Computed values

MgBe2Zn2S5 (R3m, No. 160) | r²SCAN | average volume per atom 18.1 Å3/atom
silver aluminum sulfide (P3m1, No. 156) | HSE | cell length a 3.519 Å | lattice parameter c 6.858 Å | mass density 4.492 g/cc | nearest-neighbor distance averaged over all atoms 2.413 Å | shortest center-to-vertex distance in the S coordination polyhedron 2.378 Å | distance from S to its farthest first-shell neighbor 2.714 Å [measured: a = 3.5, c = 6.84 Å (diffraction); AgAlS2 (chalcopyrite, I-42d): density = 3.94 g/cm³]
CuPSe (Pnma, No. 62) | LDA | calculated bandgap 0.00 eV
LaY3C8 (Immm, No. 71) | MACE-MPA-0 (machine-learned potential) | G_Hill 31.81 GPa | polycrystalline Young's modulus (Hill) 86.49 GPa | max. Γ phonon freq. (computed cell) 1673 1/cm | formation energy referenced to the I4/mmm phases of YC2 and LaC2 32.23 meV atom⁻¹ | polycrystalline Poisson's ratio ν (Hill average) 0.359 | polycrystalline longitudinal sound velocity 5.572 km/s
BaMgB2O5 (C2), -1% biaxial strain in the (100) plane | GGA-PBEsol | average volume per atom 12.8 Å3/atom
F (Fmmm), at 2 GPa | PBEsol+D3 (remark: without LO-TO splitting) | highest phonon wavenumber at q = 0 (without LO–TO splitting) 994 1/cm
InAl2NP2 (Imm2, No. 44) | GGA-PBEsol (remark: doubtful: two programs disagree under PBEsol) | orientationally averaged effective hole mass (harmonic average) 0.504 mₑ
RbCrF6 (R-3, No. 148) | HSE | wavenumber of the lowest-lying optical phonon at the Brillouin zone centre (negative if imaginary) -180.2 1/cm